{"formula": "Pa₃PuO₈", "sg": "Pm3̄m", "xc": "r²SCAN+U", "absorptive part of the interband relative permittivity at 0.5 eV": 21, "absorptive part of the interband relative permittivity at 0.75 eV": 10, "absorptive part of the interband relative permittivity at 1 eV": 3.6, "absorptive part of the interband relative permittivity at 1.25 eV": 2.6, "absorptive part of the interband relative permittivity at 1.5 eV": 3.3, "absorptive part of the interband relative permittivity at 2 eV": 1.7}
{"formula": "ZrPtZn₅", "sg": "P4/mmm", "xc": "r²SCAN", "resistivity × MFP, worst axis [×10⁻¹⁶ Ω m²]": 16.6}
{"formula": "B19 AuCd", "sg": "Pmma", "measured": "AuCd (phase not stated): formation enthalpy = -0.201 eV/atom (298.15 K)", "xc": "r²SCAN", "formation energy per atom [eV per atom]": -0.21}
{"formula": "BaSrMg2F8", "sg": "I-4", "xc": "r²SCAN", "distance to the convex hull [meV atom⁻¹]": 88, "cohesive energy (E_coh) [eV per atom]": 5.14, "ρ [g/cm^3]": 3.86}
{"formula": "Sr₁₁Os₄O₂₄", "sg": "I4₁/a", "measured": "Sr11Os4O24 (C2/c): volume = 14.42 Å³/atom (diffraction)", "xc": "r²SCAN", "volume per atom [Å³ per atom]": 14.1}
{"formula": "BaCo2P2", "sg": "I4/mmm", "xc": "r²SCAN", "Ba-site Vzz [×10²¹ V/m²]": -10.9, "electric field gradient asymmetry η at the barium nucleus": 0.00, "Ba quadrupolar coupling constant CQ (absolute value) [MHz]": 62.4, "highest Ba NQR frequency [MHz]": 31.2, "Co-site Vzz [×10²¹ V/m²]": -1.80, "electric field gradient asymmetry η at the cobalt nucleus": 0.00}
{"formula": "BaSrZr₂O₆", "sg": "P4/mmm", "xc": "r²SCAN", "electron density-of-states effective mass [m_e]": 1.5, "Nc at room temperature [cm^-3]": 4.4e+19, "ΔE to next CB [eV]": 0.00, "hole effective mass [m_e]": 2.0, "mdh* [m_e]": 6.3, "effective density of states in the valence band at room temperature [cm^-3]": 4e+20}
{"formula": "Ca2FeO3Br", "sg": "P4/nmm", "xc": "r²SCAN", "mean Fe spin magnetic moment including the spin polarization it induces [Bohr magnetons]": 4.68}
{"formula": "AuRhCl4", "sg": "C2/c", "xc": "r²SCAN+rVV10", "Au–Cl nearest-neighbor distance [Å]": 2.27, "Rh–Cl nearest-neighbor distance [Å]": 2.34}
{"formula": "Na₂UMoO₆", "sg": "P2₁/c", "xc": "r²SCAN+U shifted to the HSE06 gap", "real part of the refractive index at 589 nm with the electric field 4° off the a axis": 2.36, "b-axis refractive index at 589 nm": 2.40, "n(589 nm) nearly ⊥ ab": 3.15}
{"formula": "SrPdGa₂", "sg": "R3̄m", "xc": "r²SCAN", "N_4d(EF) of Sr in states/(eV·Sr atom)": 0.54, "N_4d(EF) of Pd in states/(eV·Pd atom)": 0.31, "N_4s(EF) of Ga in states/(eV·Ga atom)": 0.051, "N_4p(EF) of Ga in states/(eV·Ga atom)": 0.56}
{"formula": "Ni₅Ir₃", "sg": "Cmmm", "xc": "r²SCAN", "average atomic basin volume of nickel from Bader analysis [Å³]": 9.9, "average atomic basin volume of iridium from Bader analysis [Å³]": 15.5}
{"formula": "YRuSb₂", "sg": "P4/nmm", "xc": "r²SCAN", "bandwidth of hyperbolic dispersion [eV]": 0.00, "average interband ε₂ between 800 and 2500 nm": 42}
{"formula": "C₁₂H₁₂CuN₂O₆", "sg": "Cc", "xc": "r²SCAN+rVV10", "electron density-of-states effective mass [m_e]": 15, "Nc at room temperature [cm^-3]": 1.4e+21, "energy difference from the first conduction band to the next with the same spin [eV]": 0.68, "mdh* [m_e]": 13, "effective density of states in the valence band at room temperature [cm^-3]": 1.2e+21, "energy separation to the next valence band of the same spin [eV]": 0.31}
{"formula": "Hf₂Rh", "sg": "I4/mmm", "xc": "r²SCAN", "absorptive part of the interband relative permittivity at 3 eV": 15, "absorptive part of the interband relative permittivity at 5 eV": 9.8}
{"formula": "Yb₂(C₂O₄)(HPO₃)₂·4H₂O", "sg": "P1̄", "xc": "HSE06", "theoretical Eg^dir [eV]": 4.69}
{"formula": "C12H10Cl2HgN4O2", "sg": "P2/c", "xc": "r²SCAN+rVV10", "volume per atom [Å³ per atom]": 11.1}
{"formula": "Cd₅OS₄", "sg": "I4̄m2", "xc": "GW (G0W0 from r²SCAN)", "QP renormalization factor Z_VBM": 0.75, "Z_CBM": 0.80}
{"formula": "C₂H₆NaO₃PSe", "sg": "P2₁/c", "xc": "r²SCAN+rVV10", "Na-site Vzz [×10²¹ V/m²]": -1.38, "electric field gradient asymmetry η at the sodium nucleus": 0.06, "Na quadrupolar coupling constant CQ (absolute value) [MHz]": 3.47, "highest Na NQR frequency [MHz]": 1.74, "P-site Vzz [×10²¹ V/m²]": -5.45, "electric field gradient asymmetry η at the phosphorus nucleus": 0.79}
{"formula": "Pb₃Te₂I₂", "sg": "C2/m", "xc": "r²SCAN+rVV10", "centre of gravity of the occupied Te 5p states with respect to the top of the valence band [eV]": -1.78, "per-atom electron population of the occupied I(5p) states": 5.3, "centre of gravity of the occupied I 5p states with respect to the top of the valence band [eV]": -2.38}
{"formula": "Ba3Te2S", "sg": "Immm", "xc": "r²SCAN+rVV10 shifted to the HSE06 gap", "na(589 nm)": 2.46, "b-axis refractive index at 589 nm": 2.45, "refractive index along the c axis at 589 nm": 2.47}
{"formula": "LaCuSb", "sg": "P63/mmc", "xc": "r²SCAN", "Cu–Sb nearest-neighbor distance [Å]": 2.70, "La–Cu nearest-neighbor distance [Å]": 2.99, "La–Sb nearest-neighbor distance [Å]": 3.29}
{"formula": "TlCuZrSeS₂", "sg": "Cmcm", "xc": "r²SCAN + SOC", "Eg (r2SCAN+SOC) [eV]": 0.64}
{"formula": "YZrRu₂", "sg": "Fm3̄m", "xc": "r²SCAN", "absorptive part of the interband relative permittivity at 3 eV": 15, "absorptive part of the interband relative permittivity at 5 eV": 10}
{"formula": "rhombohedral Gd₆UO₁₂", "xc": "r²SCAN", "volume per atom [Å³ per atom]": 14.7}
{"formula": "La10Ge3Sb3", "sg": "P-62m", "xc": "r²SCAN", "resistivity × MFP, worst axis [×10⁻¹⁶ Ω m²]": 42.0, "current spin polarisation P [%]": 50}
{"formula": "Mg₅Ag₂Ga₁₂", "sg": "C2/m", "xc": "r²SCAN", "resistivity × MFP, worst axis [×10⁻¹⁶ Ω m²]": 19.1}
{"formula": "La₂CrC₂", "sg": "P4₂/mnm", "xc": "r²SCAN", "N_5d(EF) of La in states/(eV·La atom)": 0.22, "N_4f(EF) of La in states/(eV·La atom)": 0.054, "N_3d(EF) of Cr in states/(eV·Cr atom)": 0.51, "N_2p(EF) of C in states/(eV·C atom)": 0.074}
{"formula": "In₂VO₅", "sg": "Pna2₁", "xc": "r²SCAN+U", "saturation magnetisation μ_0M_s [T]": 0.12}
{"formula": "EuIrIn₄", "sg": "Cmcm", "xc": "r²SCAN", "stiffness coefficient c44 [GPa]": 28.1, "stiffness coefficient c55 [GPa]": 48.8, "stiffness coefficient c66 [GPa]": 28.7}
{"formula": "Hf₂V₂Ru", "sg": "I4/mmm", "xc": "r²SCAN", "DOS(EF) (with SOC) [per eV per atom]": 0.56, "atomization energy per atom with SOC [eV per atom]": 5.83}
{"formula": "Sn₂Se₃", "sg": "Pnma", "xc": "r²SCAN+rVV10", "electron density-of-states effective mass [m_e]": 1.1, "Nc at room temperature [cm^-3]": 3.1e+19, "ΔE to next CB [eV]": 0.00, "hole effective mass [m_e]": 0.70, "mdh* [m_e]": 1.1, "effective density of states in the valence band at room temperature [cm^-3]": 3e+19}